## Si2CGe [Cm], +2.4% shear strain between [010] and [001]
DFT-PBEsol results
density of states within about 0.2 eV of the Fermi level: 0.135 states/eV per atom
energy relative to the unstrained cell: 1.976 meV/atom
shear stress: 1.736 GPa

## metallic silver
PBE+rVV10L results
density of states within about 0.2 eV of the Fermi level: 0.270 states/eV per atom
mean Fermi velocity: 14.02 10⁵ m/s
shear modulus (Hill average): 30.89 GPa
Young's modulus (Hill average): 84.16 GPa
elastic constant C11: 123.6 GPa
elastic constant C12: 90.93 GPa
experiment: shear modulus 30 GPa (polycrystal, annealed, commercial purity), Young's modulus 82.7 GPa (293 K, isotropic aggregate), C11 124 GPa (single crystal, 300 K), C12 93.7 GPa (single crystal, 300 K, adiabatic)